{"formula": "rhombohedral Ge7S3SeTe3", "sg": "R3m", "xc": "DFT-PBEsol", "ΔHf [eV atom⁻¹]": -0.16}
{"formula": "triclinic C10H5FN2", "sg": "P-1", "measured": "a = 6.954, b = 7.366, c = 9.149 Å (single crystal, 293 K, single-crystal X-ray diffraction, on the paper's own axes)", "xc": "r²SCAN+D3(BJ)", "remark": "doubtful: two programs disagree under rVV10", "cell length b [Å]": 7.069}
{"formula": "trigonal Fe3Al2Sn", "sg": "P-3m1", "xc": "DFT (LDA)", "incompressibility [GPa]": 201}
{"formula": "BiSb3As4S4", "sg": "Cm", "xc": "PET-MAD-S 1.6+D3(BJ) (machine-learned potential)", "ΔHf [eV atom⁻¹]": -0.13}
{"formula": "hexagonal CeV2", "sg": "P6/mmm", "xc": "DFT (LDA)", "volume per atom [Å³/atom]": 17.5}
{"formula": "monoclinic Mg2SbN3", "sg": "C2/c", "xc": "DFT-PBEsol", "incompressibility [GPa]": 130}
{"formula": "rhombohedral ordered Sn2.5Si0.5C2", "sg": "R3m", "case": "at 4 GPa", "xc": "r²SCAN+rVV10", "length of lattice vector a [Å]": 3.080, "cell parameter along the c axis [Å]": 59.64, "crystal density [g cm⁻³]": 6.808, "mean nearest-neighbour distance [Å]": 2.185, "minimum first-shell coordination distance d_min of C [Å]": 1.499, "longest C–X distance (X = first-shell neighbor) [Å]": 1.864}
{"formula": "monoclinic Cs2CoSeSF", "sg": "Cm", "xc": "DFT-r2SCAN", "remark": "doubtful", "harmonic average of the effective mass of holes over crystal directions [m₀]": 3.052}
{"formula": "hexagonal Ni3AuSn2", "sg": "P6_3/mmc", "xc": "MACE-MPA-0 (machine-learned potential)", "G_Hill [GPa]": 48.28, "Young's modulus (Voigt–Reuss–Hill average) [GPa]": 126.5, "maximum zone-centre phonon frequency ω_max of the modelled cell [cm⁻¹]": 237.3, "energy relative to the P6/mmm ordering with 67% unlike pairs [meV/atom]": -96.70, "Hill-averaged Poisson ratio": 0.310, "speed of sound (longitudinal, polycrystalline) [km s⁻¹]": 4.198}
{"formula": "trigonal MgCd5S5Se", "sg": "P3m1", "xc": "DFT-r2SCAN", "calculated energy gap [eV]": 1.37}
{"formula": "hexagonal BaS", "sg": "P6_3/mmc", "case": "+2.25% shear strain between [0001] and [11-20]", "xc": "DFT-PBEsol", "strain energy [meV/atom]": 1.320, "shear component of the stress tensor [GPa]": 0.599}
{"formula": "monoclinic RuCuAl4", "sg": "C2/m", "xc": "revTPSS", "remark": "doubtful: it includes the strain energy of another functional's geometry", "ΔHf [eV atom⁻¹]": -0.35}
{"formula": "tetragonal La2MnIr4As3", "sg": "P-4m2", "xc": "DFT-HSE06", "remark": "not the ground state", "mean density of states in a window of roughly ±0.2 eV centred on EF [states/eV per atom]": 0.308, "spin polarization near EF [%]": -13.34, "maximum local spin moment [Bohr magnetons]": 3.880}
{"formula": "1T-VTe2", "case": "-3% biaxial strain in the (0001) plane", "xc": "MS0", "mean density of states in a window of roughly ±0.2 eV centred on EF [states/eV per atom]": 0.411, "average vF [10⁵ m/s]": 3.403, "spin polarization near EF [%]": 52.02, "maximum local spin moment [Bohr magnetons]": 1.482}
{"formula": "tetragonal Ba2FeO5", "sg": "I4mm", "case": "spins parallel", "xc": "DFT-PBEsol", "magnetic moment [μB per atom]": 0.25}
{"formula": "Ti3Cu", "sg": "Pm-3m", "case": "+1% biaxial strain in the (110) plane", "xc": "DFT (LDA)", "mean density of states in a window of roughly ±0.2 eV centred on EF [states/eV per atom]": 1.625, "average vF [10⁵ m/s]": 1.704, "strain energy [meV/atom]": 0.455, "⟨σ∥⟩ (tension positive) [GPa]": 0.787}
{"formula": "cubic ZrZn2", "sg": "Fd-3m", "case": "on the lattice of ZrCo2", "xc": "DFT-r2SCAN", "mean nearest-neighbour distance [Å]": 2.557, "mean bond length between the Zn site and its 6 nearest neighbours [Å]": 2.418}
{"formula": "rhombohedral CaSbO3", "sg": "R-3", "xc": "DFT-HSE06", "calculated energy gap [eV]": 2.60}
{"formula": "monoclinic Ca2SrAl2As4", "sg": "C2/m", "case": "+4.5% shear strain between [001] and [010]", "xc": "DFT-PBEsol", "mean nearest-neighbour distance [Å]": 2.642, "minimum first-shell coordination distance d_min of As [Å]": 2.438, "longest As–X distance (X = first-shell neighbor) [Å]": 2.576}
{"formula": "monoclinic AuInGeSe2S2", "sg": "C2", "case": "+1.6% uniaxial strain along [100], other dimensions held", "xc": "DFT-PBEsol", "remark": "doubtful", "harmonic average of the effective mass of holes over crystal directions [m₀]": 1.028}
{"formula": "CaTiF6", "sg": "R-3", "xc": "DFT (LDA)", "remark": "doubtful: it relaxed to a cell whose proportions differ from the given one's by over 8%", "calculated direct gap Eg,dir [eV]": 5.060}
{"formula": "K4NiO4", "sg": "C2/m", "case": "spins ferromagnetic", "xc": "optB88-vdW", "magnetic moment [μB per atom]": 0.22}
{"formula": "8H-SiC", "sg": "P6_3mc", "measured": "a = 3.078, c = 20.108 Å (8H); SiC (6H, P63mc): density 3210 kg/m³ (300 K)", "xc": "DFT-HSE06", "length of lattice vector a [Å]": 3.072, "cell parameter along the c axis [Å]": 20.09, "crystal density [g cm⁻³]": 3.244, "mean nearest-neighbour distance [Å]": 1.881, "minimum first-shell coordination distance d_min of C [Å]": 1.880, "longest C–X distance (X = first-shell neighbor) [Å]": 1.889}
{"formula": "rhombohedral CaLu2ZrO6", "sg": "R3", "xc": "DFT-PBEsol", "remark": "doubtful", "harmonic average of the effective mass of holes over crystal directions [m₀]": 3.487}